First-principles data

DFT (LDA) predicts that YNa2SbSe4 (P2/m) has a reciprocal of the direction-averaged inverse hole effective mass of 0.390 m0.
optB86b-vdW gives the sodium lead chloride NaPbCl3 (Pm) a calculated E_g of 3.47 eV.
HISS gives the silver aluminum selenide AgAlSe2 (P-4m2) a cell volume per atom of 24.5 Å^3/atom. In the lab, AgAlSe2 (I-42d) shows a volume of 23.83 Å³/atom (diffraction).
optB88-vdW gives AuRbKBr3I (Pm) a cell volume per atom of 36.8 Å^3/atom.
TASK gives ZrTe2S6 (C2/m) (-2% (001) biaxial strain) a calculated E_g (direct) of 1.427 eV.
DFT (LDA) gives SnNb2S2Se4 (P3m1) (remark: doubtful: it includes the strain energy of another functional's geometry) a formation energy per atom of -0.71 eV/atom.
revTPSS gives the cesium rubidium potassium hydride CsRb2KH4 (P4/mmm) a cell volume per atom of 27.9 Å^3/atom.
DFT (r2SCAN) gives the cadmium mercury sulfide Cd7HgS8 (P3m1) a cell volume per atom of 25.5 Å^3/atom.
hybrid DFT (HSE06) predicts that Ta6GeSi2 (P-62m) has a calculated E_g of 0.00 eV.
DFT (r2SCAN) predicts that the copper tantalum vanadium sulfide Cu6TaVS8 (P-4m2) has a calculated E_g of 1.30 eV.
hybrid DFT (HSE06) gives beta-cristobalite SiO2 (I-42d) (+1.5% (110) biaxial strain) (remark: without LO-TO splitting) a highest phonon wavenumber at q = 0 (without LO–TO splitting) of 1160 1/cm. Measurements on unstrained SiO2 (P42/mnm) find a highest zone-centre phonon of 966.2 cm⁻¹ (Raman).
DFT-PBEsol predicts that the calcium silver fluoride CaAgF4 (I4/mcm) has a calculated E_g of 0.00 eV.
HISS gives the copper indium tin antimonide Cu2InSnSb2 (R3m) (remark: doubtful: it relaxed to a cell whose proportions differ from the given one's by over 8%) a cell volume per atom of 22.9 Å^3/atom.
PET-MAD-S 1.6 (machine-learned potential) predicts that In2Ga3As4Bi (I-4m2) (remark: metallic, and in good metals electrons carry most of the heat; the lattice part leaves out scattering by electrons, so may be too high) has a frequency of the lowest Γ-point optical mode (negative values denote imaginary frequencies) of 26.48 1/cm, a direction-averaged lattice contribution to the thermal conductivity at 300 K of 4.542 W/m·K, a lattice thermal conductivity perpendicular to the c axis at 300 K of 5.847 W/m·K and an average κ_L at 300 K (isotopically pure) of 4.590 W/m·K.
hybrid DFT (HSE06) gives MgHgSi2As4 (I-4) (on the lattice of MgHgSi2P4) a calculated E_g of 1.90 eV.
BEEF-vdW gives the hafnium carbide Hf2C (P-3m1) a calculated E_g of 0.00 eV.